First-principles data

crystal, space group, system, functional, remark, result, expt.
BaF₆Os, No. 166, "(112̄0)-oriented surface, 7.5 Å thin film", HISS, -, magnetic moment 0.25 μB per atom, -
InO₄Pd₂, No. 88, "neutral H interstitial (Hᵢ), 28-atom supercell, referenced to the pure elements", AM05, doubtful: it includes the strain energy of another functional's geometry, formation energy -0.75 eV, -
heazlewoodite-type Ni₃Se₂, -, "(0001)-oriented surface, 9.5 Å thin film", HSE06, doubtful: it includes the strain energy of another functional's geometry, surface energy 1.29 J/m², -
Al₂GaIn₅N₄P₄, No. 6, -, PET-OMAD-S (machine-learned potential), -, longitudinal speed of sound in a polycrystal 5.498 km/s; transverse speed of sound in a polycrystal 2.888 km/s; elastic Debye temperature 365.2 K, -
NOTi₁₀, No. 2, -, AM05, -, theoretical band gap 0.00 eV, -
O₃ScY, No. 148, "(101̄1)-oriented surface, 18.2 Å thin film", HSE03+SOC, -, ionization energy 5.40 eV, -
Al₂Ru₃Ti, -, "slab model of the (010) surface, ≈13-Å-thick layer, film plane {110} in the underlying cubic frame, outermost Al exchanged for Ga", r²SCAN, -, density of states within about 0.2 eV of the Fermi level 0.742 states/eV per atom, -
AgPS₄Zn, No. 82, -, PBEsol, -, hole mass (harmonic mean over directions) 0.725 m_e; shear modulus (Hill average) 17.68 GPa; Young's modulus (Hill average) 46.35 GPa; elastic constant C11 57.94 GPa; elastic constant C12 23.32 GPa; elastic constant C13 37.22 GPa, -
AlGaSeTe, No. 156, "neutral antisite Te on the Se sublattice (TeSe) (site 1 of 4), 48-atom supercell, referenced to the pure elements", r2SCAN+D4, doubtful: it includes the strain energy of another functional's geometry, formation energy 0.41 eV, -
RbCo2Se2, I4/mmm, -, r²SCAN, -, density of states within about 0.2 eV of the Fermi level 0.489 states/eV per atom; spin polarisation near the Fermi level 4.31 %; largest spin moment on one atom 1.830 μB, "ordered moment 0.59 μB (single crystal, for Co, SQUID-VSM magnetisation)"
Rh4Co5, I4/mmm, "(100) surface, 7.7 Å film", rMS-RPBEl, -, work function 4.43 eV, -
LiRbSe, No. 129, "neutral Li vacancy (VLi), supercell size: 24 atoms", PBEsol, "doubtful: the moment doesn't fit the electron count, so bands are partly filled on this k-mesh", theoretical widest gap near the Fermi level 2.350 eV; theoretical gap between filled and empty levels 0.000 eV, -